compound, space group, system, lab value, method, calculated VBM–CBM gap [eV]
AlTaCSi, R3m, -, -, DFT-r2SCAN, 0.00
Ba4AlFeNb2O12, Amm2, -, -, DFT-HSE06, 2.08
LiCuO, I4/mmm, -, -, DFT-HSE06, 2.40
TiIrO3, R3, -, -, LAK, 0.00
TaNbC2, P4/mmm, +1.5% uniaxial strain parallel to [110], -, TPSS, 0.00
AgBSi, P63/mmc, -, -, PBE+SOC, 0.00
PbSi3C4, P3m1, -, -, HSEsol, 1.20
Zn2As2O7, C2/m, -, -, SCAN, 2.55
Sr4Bi2O, I4/mmm, -, -, HSE06@PBE, 1.57
BaTi2SnO6, R32, under 6 GPa pressure, -, BLYP, 1.47
2H-GaS, -, in the GaSe lattice, "unstrained GaS (beta polytype, hexagonal, P63/mmc): band gap = 2.59 eV (77 K)", DFT (LDA), 0.63
Mo4SSe7, Pm, +1.2% uniaxial strain parallel to [100], -, r²SCAN+rVV10, 0.78
NaAu2, Fd-3m, -, -, SCAN, 0.00
zinc blende SiGe, -, -, "Si0.5Ge0.5 (alloy, amorphous): optical gap = 1.45 eV (film, hydrogenated a-Si,Ge:H, about 50 at.% Ge, glow discharge, Tauc plot)", GW (G₀W₀@PBE), 1.04
NaSnN, P63mc, -2% uniaxial strain along [0001], -, GW (G₀W₀@PBE), 1.66
C5SnN8, I-4, under 3 GPa pressure, -, PBE0@PBE, 2.87